Simulation summary

Crystal & Symmetry & lab value & Theory & Mean atomic volume [Å³ per atom] \\
\hline
CsGaCl4 (cesium tetrachlorogallate) & No. 141 & CsGaCl4 (Pnma): volume = 32.73 Å³/atom (diffraction) & PBE & 42.0 \\
double perovskite Gd2MgTiO6 & - & - & r2SCAN & 11.5 \\